Calculated properties

Crystal & Symmetry & System & Theory & Result & experimental value \\
\hline
trigonal Pt1 S3 Se3 Sn2 & P3m1 & [1-100] axis strained uniaxially by +0.5% & HSE06+D3 & lattice constant a 3.699 Å; unit cell dimension c 17.70 Å; density 6.078 g/cc; mean nearest-neighbour distance 2.548 Å; smallest first-neighbour distance of selenium 2.481 Å; maximum distance from Se to its first-shell neighbors 2.670 Å & - \\
YLuTa2N4O2 & Fmm2 & - & LC-ωPBE & theoretical bandgap 6.56 eV & - \\
hexagonal Sc3 Si2 Zn4 & P-62m & - & AM05 & density of states N(E) averaged over approximately E$_{F}$ ± 0.2 eV 0.356 states/eV per atom & - \\
CaGe4O9 & C2 & - & PBEsol & atomic volume 12.1 Å^3/atom & - \\
rhombohedral Bi1 F1 O1 & R-3m & P = 9 GPa & mTASK & theoretical bandgap 4.58 eV & Bi1 F1 O1 (P4/nmm) at ambient pressure: band gap 3.64 eV (optical gap) \\
β-berlinite (AlPO$_{4}$) & - & under biaxial strain of -2% in the (0001) plane & SevenNet-0 (machine-learned potential) & atomic volume 14.3 Å^3/atom & unstrained AlPO4 (P3121): volume 12.86 Å³/atom (diffraction) \\
trigonal C3 Ge3 Pb1 Ta5 & P3m1 & - & PBEsol & ΔH$_{f}$ 0.23 eV per atom & - \\
rhombohedral Cu1 Ru3 Y2 & R-3m & under biaxial strain of +2.4% in the (0001) plane & PET-MAD-S 1.6 (machine-learned potential) & atomic volume 17.9 Å^3/atom & - \\
super-tetragonal BiFeO$_{3}$ & - & [110] axis strained uniaxially by +1.2% & PBEsol+U & highest spin moment of any atom 3.989 Bohr magnetons & unstrained BiFeO3 (rhombohedrally distorted perovskite, R3c): ordered moment 4.11 μB (single crystal, for Fe) \\
Al4CN2O & I-42m & - & mBEEF & ΔH$_{f}$ -1.54 eV per atom & - \\
TiMoSi2C4 & P3m1 & - & LDA & density of states N(E) averaged over approximately E$_{F}$ ± 0.2 eV 0.272 states/eV per atom & - \\
trigonal Mg6 S2 Se1 Te3 & P31m & - & HSE06 & theoretical direct band gap 2.454 eV; hole conductivity effective mass (directional harmonic mean) 0.482 m_0 & - \\
Mn3ZnGe2 & P6/mmm & on the lattice of Mn3SnGe2 & PBEsol+SOC & density of states N(E) averaged over approximately E$_{F}$ ± 0.2 eV 0.804 states/eV per atom; highest spin moment of any atom 2.267 Bohr magnetons; largest single-atom μ$_{orb}$ (magnitude) 0.012 Bohr magnetons & - \\
tetragonal Co8 Pt1 & I4/mmm & - & MACE-MPA-0 (machine-learned potential) & bulk modulus 209 GPa & - \\
beta-V$_{2}$O$_{5}$ & - & under biaxial strain of -1% in the (001) plane & r²SCAN+D3(BJ) & lattice constant a 6.195 Å; unit cell dimension b 3.513 Å; unit cell dimension c 7.127 Å; density 3.894 g/cc; mean nearest-neighbour distance 1.694 Å; smallest first-neighbour distance of vanadium 1.575 Å & V2O5 (P21/m): a = 7.102, b = 3.567, c = 6.274 Å (powder X-ray diffraction, on the paper's own axes); unstrained V2O5 (Pmmn): density 3.357 g/cm³ \\
trigonal Cd1 Cs1 Fe1 H6 Rb1 & P3m1 & lattice parameters set to CsRbMgFeH$_{6}$ values & HSE06 & second-order elastic constant C$_{33}$ 179.9 GPa; second-order elastic constant C$_{44}$ 4.94 GPa; Hill-averaged Poisson ratio 0.294 & - \\